At the revTPSS level, ZrMoCSi (space group R3m) shows a density of states within about 0.2 eV of the Fermi energy of 0.351 states/eV per atom and an average electron speed at the Fermi level of 3.031 10⁵ m/s. According to DFT (PBE), TaMo3 (space group P2/m) has a density of states within about 0.2 eV of the Fermi energy of 0.441 states/eV per atom and an average electron speed at the Fermi level of 7.225 10⁵ m/s. According to DFT (PBEsol), B1 barium sulfide (biaxial ε∥ = +1%, (001) plane) has a static dielectric constant κ of 15. When unstrained BaS (Fm-3m) is measured, the static permittivity is 11.3. At the r2SCAN meta-GGA level, 3R-molybdenum diselenide (biaxial ε∥ = +2%, (0001) plane) shows a calculated band gap of 0.8 eV. Measurements on MoSe2 (3-layer polytype, R3m) find an optical gap of 1.4 eV (nanostructure, 2 layers, 4 K, photoluminescence). At the r2SCAN+rVV10 level, a 2D slab of ordered GeSe0.5Te0.5 (uniaxially strained in-plane by -2%, normal to a shortest lattice vector) (remark: doubtful: two programs disagree under rev-vdW-DF2) shows a longest Te–neighbour distance in the first coordination sphere of 3.451 Å. According to DFT-LDA, rhombohedral graphite (C) (space group R-3m) (started as R-3m (form 2)) has a total-energy difference E − E_P63/mmc of 0.13 meV per atom. At the HSE06@PBE level, a 2D slab of As2S3 (arsenic(III) sulfide) (uniaxially strained in-plane by +1%, normal to a shortest lattice vector) shows an EA of 3.0 eV. According to PET-OMat-S (machine-learned potential), Rb2GeS3 (space group C2/m) (biaxial ε∥ = +4.5%, (001) plane) has a strain energy per atom of 9.633 meV per atom and an average in-plane stress (σxx + σyy)/2 (tensile > 0) of 0.940 GPa. At the DFT (PBEsol) level, CsRbO (space group F-43m) shows a harmonic mean of the directional hole effective masses of 2.331 m0, an isotropic shear modulus μ (Hill approximation) of 6.22 GPa, a modulus of elasticity (Hill average) of 17.31 GPa, a c11 of 64.86 GPa and a c12 of 7.25 GPa. At the rigid-ion Morse (force field) level, ordered Sn0.5Ge0.5O2 (space group P21/c) (biaxial ε∥ = +1.5%, (100) plane) shows a strain energy per atom of 6.506 meV per atom and an average in-plane stress (σxx + σyy)/2 (tensile > 0) of 6.382 GPa. According to PW91, Al2S3 (aluminium sulfide) (space group Cc) (biaxial ε∥ = -4.5%, (001) plane) has a calculated Eg^dir of 2.728 eV. In experiments on unstrained Al2S3 (P61), the band gap is 4.1 eV. At the mBJ level, jadeite (NaAlSi2O6) (space group C2/c) (biaxial ε∥ = +1.5%, (001) plane) shows a harmonic mean of the directional hole effective masses of 3.382 m0. At the HSE06@PBE level, Cs6OCl4 (space group R-3c) shows a calculated band gap of 3.3 eV. At the Stillinger-Weber (force field) level, Hg6SSe5 (space group P3m1) shows a frequency of the lowest Γ-point optical mode (negative values denote imaginary frequencies) of 22.40 cm^-1. At the HSE06 hybrid DFT level, Hf2ZrGeO8 (space group P2) shows a calculated band gap of 5.6 eV. According to r2SCAN meta-GGA, Mg2CdIn2SiO8 (space group Cm) (+0.8% biaxial strain in the (001) plane) has a longest Si–neighbour distance in the first coordination sphere of 1.805 Å and a relative change in the (001) interplanar spacing of -0.944 %. According to DFT-LDA, VHI (space group P63/mmc) (remark: doubtful: it includes the strain energy of another functional's geometry) has a heat of formation of 0.2 eV/atom. At the rVV10 level, a sheet of GeSb2S2Te2 shows a harmonic mean of the directional hole effective masses of 1.603 m0. According to DFT (PBEsol), Tl2LiInCl6 (space group P4/mmm) has a bulk elastic modulus of 26 GPa. According to DFT (PBE), ordered Na2AuSb0.5As0.5 (space group Amm2) (biaxial ε∥ = -0.75%, (100) plane) has a harmonic mean of the directional hole effective masses of 0.288 m0, a strain energy per atom of 0.588 meV per atom and an average in-plane stress (σxx + σyy)/2 (tensile > 0) of -0.410 GPa. According to DFT (PBE), Cs2SnBrI5 (space group I4mm) (+2.4% biaxial strain in the (001) plane) has a calculated Eg^dir of 0.235 eV. Experiment gives Cs2SnBrI5 (alloy, Fm-3m) an optical gap of 1.38 eV (film, UV-vis-NIR absorption edge). At the DFT (PBEsol) level, In6P3As2Sb (space group P-4m2) (-3.6% axial strain along [110] at fixed cross-section) shows an average nearest-neighbour interatomic distance of 2.567 Å, a smallest first-neighbour distance of indium of 2.541 Å and a longest In–neighbour distance in the first coordination sphere of 2.735 Å. According to MACE-MPA-0 (machine-learned potential), Sr2HfNbO6 (space group P4/mmm) has a heat of formation of -3.2 eV/atom. At the DFT (PBEsol) level, GeSiN2O (space group Cm) (+0.5% uniaxial strain along [100]) (remark: doubtful) shows a harmonic mean of the directional hole effective masses of 2.976 m0. According to AM05, B6N5P (space group Cm) (biaxial ε∥ = +1%, (010) plane) has a calculated Eg^dir of 1.987 eV. According to LAK, Ta3V3N4 (space group P4mm) has a density of states within about 0.2 eV of the Fermi energy of 0.391 states/eV per atom. According to PET-OMat-S (machine-learned potential), Ti2MoVSi4 (space group Pmm2) has an isotropic shear modulus μ (Hill approximation) of 65.02 GPa, a modulus of elasticity (Hill average) of 171.1 GPa, a Voigt-Reuss-Hill Poisson ratio ν_VRH of 0.316, a longitudinal sound velocity vl (polycrystalline) of 6.898 km s⁻¹, an aggregate shear-wave velocity VS of 3.580 km s⁻¹ and a Debye temperature from elastic wave velocities of 489.0 K. At the DFT (PBE) level, TiCrSe2 (space group P-3m1) shows a ρ of 5.922 g/cm^3, an average nearest-neighbour interatomic distance of 2.622 Å, a cell length a of 3.672 Å, a unit cell dimension c of 6.192 Å and a ⟨d⟩ from the Cr site to its 6 NNs of 2.618 Å. At the PBE+D3(BJ) level, BiOCl (bismuth chloride oxide) (space group Pnma) shows a calculated band gap of 3.1 eV. Experiment gives BiOCl (P4/nmm) a band gap of 3.46 eV (experimental value quoted from Springer Materials). According to DFT (PBE), Ba2BiSbO6 (space group P4/mmm) (remark: doubtful: it includes the strain energy of another functional's geometry) has a heat of formation of -1.9 eV/atom. According to RPBE, K2Zn3P2Br2 (space group Ima2) (+3% shear strain between [001] and [100]) has a harmonic mean of the directional hole effective masses of 1.184 m0. According to DFT (PBE), ordered In0.5Ga0.5Sb0.5As0.5 (space group P3m1) (remark: doubtful) has an isotropic shear modulus μ (Hill approximation) of 23.84 GPa, a modulus of elasticity (Hill average) of 61.07 GPa, a c11 of 78.85 GPa, a c12 of 37.99 GPa, a c13 of 21.10 GPa and a c33 of 99.90 GPa.